Calculated properties

We ran HSE06@PBE on C2 Si1 Sn1 (P3m1) (at the lattice parameters of PbSiC2) and found that its calculated minimum direct band gap is 2.432 eV.
When Si2 Zr1 (Fddd) is calculated with PW91, the electronic DOS in a window of about ±0.2 eV centered on the Fermi energy is 0.337 states/eV per atom.
We ran DFT-LDA on Ge2 Sc2 Se5 (P-3m1) and found that its single-crystal elastic constant C13 is 21.58 GPa, its single-crystal elastic constant C33 is 62.71 GPa and its single-crystal elastic constant C44 is 15.64 GPa.
We ran optB86b-vdW on ZrTi (P-3m1) and found that its E_form is 0.05 eV atom⁻¹.
When 39R-SiC (R3m) (under biaxial strain of +4.5% in the (0001) plane) is calculated with GGA-PBEsol, the calculated band gap E_g is 1.43 eV. Experiment gives unstrained SiC (phase not stated) a band gap of 2.86 eV (indirect).
We ran SevenNet-l3i5 (machine-learned potential) on As2 C1 Ca3 Ti1 (P-6m2) (pressure: 4 GPa) (remark: not the ground state) and found that its mean atomic volume is 21.6 Å³/atom.
When Mo1 Re1 S4 (P-6m2) is calculated with r2SCAN+rVV10, the electronic DOS in a window of about ±0.2 eV centered on the Fermi energy is 0.606 states/eV per atom.
When Hg1 Sb1 Zn1 (P4/nmm) (at the lattice parameters of NaZnSb) is calculated with r²SCAN, the ⟨d_NN⟩ is 2.862 angstrom and the average distance from the Hg site to its 9 nearest neighbors is 3.363 angstrom.
We ran DFT-LDA on diamond-cubic Ge (Fd-3m) and found that its Voigt-Reuss-Hill Poisson ratio ν_VRH is 0.197, its hardness (Vickers, empirical estimate) is 8.358 GPa, its longitudinal acoustic velocity (polycrystalline average) is 5.155 km s⁻¹, its polycrystalline transverse sound velocity is 3.166 km s⁻¹ and its θ_D from the mean sound velocity is 372.2 K. As measured, Ge (Fd-3m) has a Poisson's ratio of 0.278 (close to -s12/s11, cube-axis value), a Knoop hardness of 7.65 GPa, a longitudinal speed of sound of 5400 m/s (low frequency), a transverse speed of sound of 3.2 km/s (cubic) and a Debye temperature of 360 K (3-layer polytype, calorimetric, fitted where Cm = half of 3R).
We ran GGA-PBE on ZnCdNi4O8 (I-4m2) and found that its mean atomic volume is 10.7 Å³/atom.
When Cl8 Co1 Li6 (Fm-3m) (under biaxial strain of -0.8% in the (111) plane) is calculated with r²SCAN (remark: doubtful: the average over energy may be far from the value at the Fermi level itself, and can even change the other way), the electronic DOS in a window of about ±0.4 eV centered on the Fermi energy is 0.256 states/eV per atom and the spin polarization near E_F is -99.73 %.
We ran DFT-LDA on Al4 Sr1 (I4/mmm) (under biaxial strain of +0.8% in the (100) plane) (remark: without LO-TO splitting) and found that its highest Γ-point phonon frequency is 378 cm-1.
When Au1 Cd2 Cu1 Pb2 (F222) is calculated with AM05 (remark: doubtful), the electronic DOS in a window of about ±0.2 eV centered on the Fermi energy is 0.343 states/eV per atom.
When HfGe2Si3N8 (Cm) (+0.8% uniaxial strain along [001]) is calculated with PET-OMat-S (machine-learned potential), the strain energy is 0.767 meV atom⁻¹ and the axial stress under uniaxial loading (tensile positive) is 3.000 GPa.
We ran GGA-PBEsol on Mg1 Ni4 S6 (R-3) (uniaxial [0001] strain of -0.5%) and found that its mean atomic volume is 14.2 Å³/atom.
When Be1 Co2 Fe1 (P4/mmm) is calculated with PET-OMat-S (machine-learned potential), the Voigt–Reuss–Hill shear modulus is 97.09 GPa, the VRH Young's modulus is 244.4 GPa, the single-crystal elastic constant C11 is 317.2 GPa, the single-crystal elastic constant C12 is 60.59 GPa, the single-crystal elastic constant C13 is 130.9 GPa and the single-crystal elastic constant C33 is 241.3 GPa.
When a 2D slab of Br1 Ge2 P1 (in-plane ε_xx = ε_yy = +1%) is calculated with HSE03, the ionization energy is 5.69 eV.
We ran SevenNet-l3i5 (machine-learned potential) on monoclinic ZrO2 (P21/c) (under biaxial strain of +1.5% in the (001) plane) and found that its strain energy is 5.971 meV atom⁻¹ and its ⟨σ_∥⟩ (tension positive) is 5.148 GPa.
When Ru3 Si3 V1 Zr2 (Amm2) (under biaxial strain of +2% in the (001) plane) is calculated with SevenNet-0 (machine-learned potential), the mean atomic volume is 15.6 Å³/atom.
When P1 W1 (P-6m2) is calculated with optB88-vdW, the electronic DOS in a window of about ±0.2 eV centered on the Fermi energy is 0.402 states/eV per atom, the average v_F is 6.506 10⁵ m/s, the Voigt–Reuss–Hill shear modulus is 140.4 GPa, the VRH Young's modulus is 350.4 GPa, the single-crystal elastic constant C11 is 362.7 GPa and the single-crystal elastic constant C12 is 128.0 GPa.
We ran PET-OMAD-S (machine-learned potential) on rutile GeO2 (uniaxial [001] strain of -3.6%) and found that its minimum optical phonon frequency ω_min at the Γ point (imaginary modes negative) is 161.1 cm-1.
When CaCl2-type CaBr2 (Pnnm) (+2.4% equibiaxial strain in (100), other strain components zero) is calculated with GGA-PBEsol, the minimum optical phonon frequency ω_min at the Γ point (imaginary modes negative) is 26.33 cm-1.
When rutile HfO2 is calculated with GGA-PBE, the single-crystal elastic constant C33 is 450.0 GPa, the single-crystal elastic constant C44 is 100.8 GPa, the Voigt-Reuss-Hill Poisson ratio ν_VRH is 0.290, the longitudinal acoustic velocity (polycrystalline average) is 6.136 km s⁻¹, the polycrystalline transverse sound velocity is 3.337 km s⁻¹ and the θ_D from the mean sound velocity is 473.2 K. Experimentally, HfO2 (P21/c) has a Debye temperature of 484 K (polycrystal, from elastic constants, from sonic-resonance elastic moduli). Experimentally, HfO2 (phase not stated) has a Poisson's ratio of 0.2.
We ran GGA-PBEsol on Ge1 O6 Si2 (C222) (under biaxial strain of +1% in the (100) plane) and found that its lattice constant a is 5.093 angstrom, its b lattice parameter is 9.135 angstrom, its c is 5.724 angstrom, its density ρ is 2.804 g/cm3, its ⟨d_NN⟩ is 1.633 angstrom and its minimum first-shell distance around Ge is 1.737 angstrom.